{"formula": "Au", "sg": "Fm-3m", "xc": "DFT-r2SCAN", "volume [Å³/atom]": 17.8, "measured": "volume 16.88 Å³/atom (293 K, diffraction)"}
{"formula": "hexagonal TiWS2Te2", "sg": "P-6m2", "case": "Cl at the Te position, 25% Cl", "xc": "DFT (LDA)", "density of states within about 0.4 eV of the Fermi level [states/eV per atom]": 0.503, "spin polarisation near the Fermi level [%]": -4.42, "net spin moment of the cell [μB]": 0.929, "largest spin moment on one atom [μB]": 0.631}
{"formula": "Hf5Se6Te4", "sg": "P3m1", "case": "In substituting for Hf (site 5 of 5), 20% In", "xc": "DFT (LDA)", "density of states within about 0.4 eV of the Fermi level [states/eV per atom]": 0.253}
{"formula": "C15 Zn2Hf", "case": "Zr at the Hf position, 1 in 8", "xc": "DFT-r2SCAN", "lattice constant a [Å]": 7.290, "mean distance from the doped site to its 16 nearest neighbours [Å]": 3.061, "change in volume per atom [%]": 0.315}